DFT results

L10 NiPd (P4/mmm) by DFT-LDA → atomic volume 12.3 Å³/atom
Nb-Mo compound Nb10Mo (C2/m, No. 12), at p = 4 GPa by r²SCAN → d_max from Mo to its first coordination shell 2.826 Å, relative change in volume ΔV/V0 -2.093 %
Mo2VReTe8 (Imm2), +2% biaxial strain in the (010) plane by r²SCAN+rVV10 → a 3.605 Å, cell parameter along the b axis 27.97 Å, unit-cell edge length c 6.258 Å, density 7.630 g/cc, nearest-neighbor distance averaged over all atoms 2.716 Å, shortest Re–neighbor distance in the first coordination shell 2.699 Å
BeAg2PbTe4 (beryllium silver lead telluride) (Ama2, No. 40) by PET-MAD-S 1.6 (machine-learned potential) (remark: without LO-TO splitting) → highest phonon wavenumber at q = 0 (without LO–TO splitting) 422 cm^-1
K2CuAuCl6 (potassium copper gold chloride) (I4/mmm, No. 139) by r²SCAN → formation enthalpy -1.25 eV per atom
H2Ca2O3 (P-3m1), +0.8% uniaxial strain along [11-20] by rev-vdW-DF2 → theoretical Eg^dir 3.783 eV
Gd2Si2O7 (C2/m) by MS1 → atomic volume 13.5 Å³/atom [lab value: Gd2Si2O7 (P-1): volume 12.29 Å³/atom (diffraction)]
barium zirconate (BaZrO3) (I4/mcm, No. 140), sheared by +6.75% between the [100] and [001] axes by WC → strain-induced change in total energy 17.51 meV/atom, shearing stress (τ) 5.821 GPa
4H hexagonal silver, sheared by +1.5% between the [1-100] and [11-20] axes by EAM (force field) → strain-induced change in total energy 0.322 meV/atom, shearing stress (τ) 0.402 GPa
Ba-Sr-Ni compound BaSrNi6 (R-3m, No. 166) by r²SCAN → a 4.059 Å, unit-cell edge length c 31.23 Å, density 6.449 g/cc, nearest-neighbor distance averaged over all atoms 2.480 Å, shortest Sr–neighbor distance in the first coordination shell 2.809 Å, d_max from Sr to its first coordination shell 2.809 Å
Ta-Nb-Mo compound TaNb5Mo6 (Immm, No. 71), +3% (100) biaxial strain by r²SCAN → near-Fermi-level density of states (DOS, window half-width ≈ 0.4 eV) 0.706 states/eV per atom, strain-induced change in total energy 25.70 meV/atom, mean in-plane normal stress in the tension-positive convention 8.201 GPa
Sc3GaAl4N8 (Cm), +1% biaxial strain in the (010) plane by GGA-PBEsol → CBM effective mass 0.34 m_e